First-principles data

[SCC-DFTB (tight binding)] hcp Ag in P63/mmc: volume = 19.3 Å³/atom; vs lab value: volume 17.81 Å³/atom (diffraction)
[GGA-PBEsol] C2 Cr1 Ti1 in R-3m, (11-20) slab, slab thickness = 5.9 Å: work function = 4.33 eV
[GGA-PBEsol] CuAu-type NiPt, (110) slab, slab thickness = 5.7 Å: mean distance to the nearest neighbour = 2.559 Å, distance between the film's outermost nuclei = 3.719 Å, shortest distance between two atoms = 2.542 Å
[RPBE] Rh, (111) slab, thickness t ≈ 11 Å: density of states within about 0.2 eV of the Fermi level = 1.588 states/eV per atom
[RPBE] C1 Ge1 Si2 in Pmn21: density of states within about 0.4 eV of the Fermi level = 0.130 states/eV per atom
[PW91] L12 Pt3Zn in Pm-3m, (111) slab, slab thickness = 6.7 Å: work function = 5.22 eV
[PBE+rVV10L] In1 N3 Sc1 Y1 in Imm2, (100) slab, slab thickness = 10.0 Å: work function = 3.87 eV
[SevenNet-l3i5 (machine-learned potential)] NiZnGaBi in P3m1: energy of formation = -0.09 eV/atom
[r2SCAN+rVV10] S1 Se1 W1 in P-3m1, 2D sheet, 1L nanosheet (remark: doubtful): electron affinity = 3.33 eV
[HSEsol] 2H-AgCoO2 in P63/mmc, (11-20) slab, slab thickness = 5.8 Å (remark: doubtful: the step to a band edge, which was taken from another method's bands, may not hold here): ionization energy = 5.97 eV
[GGA-PBEsol] ordered AlP0.5As0.5 in P3m1, neutral missing As atom (site 3 of 3), 48-atom host supercell (remark: doubtful: the moment doesn't fit the electron count, so bands are partly filled on this k-mesh): net spin moment of the cell = 0.778 μB, largest spin moment on one atom = 0.051 μB
[r²SCAN] Hf1 Li2 O3 in C2/m (remark: doubtful: it includes the strain energy of another functional's geometry): energy of formation = -3.10 eV/atom; vs lab value: Hf1 Li2 O3 (monoclinic, C2/c): formation enthalpy -1774 kJ/mol (298 K)